[HSE06] double perovskite cesium sodium iron chloride (Fm-3m, cubic), on the r2SCAN+U+rVV10 structure: calculated electronic band gap = 3.11 eV; vs observed: band gap = 2.48 eV (cubic ordered double perovskite, single crystal, 90 K, optical absorption)
[HSEsol] B20 manganese silicide (P213, cubic): calculated electronic band gap = 0.00 eV; vs observed: band gap = 0 eV (a metal, no gap)
[HISS] rock-salt sodium bromide (Fm-3m, cubic), on the r2SCAN+rVV10 structure: calculated electronic band gap = 6.07 eV; vs observed: band gap = 7.1 eV
[HSEsol] monoclinic germanium monophosphide (C2/m, monoclinic): calculated electronic band gap = 1.22 eV; vs observed: band gap = 0.9 eV
[r2SCAN+D3] Rb3Ta2AsS11 (Cc, monoclinic): calculated electronic band gap = 2.13 eV; vs observed: optical gap = 2.21 eV (powder, electronic absorption spectroscopy)
[HSE06] ilmenite NaBiO3 (R-3), on the r2SCAN structure: calculated electronic band gap = 2.63 eV; vs observed: band gap = 2.53 eV
[HSEsol] scheelite-type lead molybdenum oxide: calculated electronic band gap = 3.73 eV
[HSE06] Cs2SnP2Se6 (P21/c, monoclinic), on the r2SCAN+rVV10 structure: calculated electronic band gap = 2.71 eV; vs observed: band gap = 2.06 eV (monoclinic)
[PBE0] CoF2 (P42/mnm): calculated electronic band gap = 5.85 eV
[revTPSS] H-form phosphoric anhydride: calculated electronic band gap = 6.05 eV; vs observed: P4O10 (amorphous): optical gap = 8.6 eV (UV absorption edge)
[r2SCAN+rVV10, corrected for spin-orbit coupling] rock-salt strontium monotelluride (Fm-3m, cubic): calculated electronic band gap = 1.81 eV; vs observed: smallest direct gap = 3.6 eV (optical spectroscopy)
[r2SCAN] Na2ZnGe2Se6 (I4/mcm, tetragonal): calculated electronic band gap = 1.70 eV; vs observed: Na2ZnGe2Se6 (tetragonal): band gap = 2.36 eV
[QSGW with the vertex] monazite-type strontium selenate, on the r2SCAN structure: calculated electronic band gap = 8.33 eV
[TASK] SrGa2S4 (strontium gallium sulfide) (Fddd, orthorhombic), on the r2SCAN structure: calculated electronic band gap = 4.10 eV; vs observed: band gap = 4.4 eV (orthorhombic)
[AM05] delafossite LaCuO2 (R-3m): calculated electronic band gap = 2.47 eV
[G0W0@PBE] Na2In2GeS6 (Cc, monoclinic), on the r2SCAN+rVV10 structure: calculated electronic band gap = 3.74 eV; vs observed: band gap = 3.17 eV (powder, 298 K, UV-vis diffuse reflectance)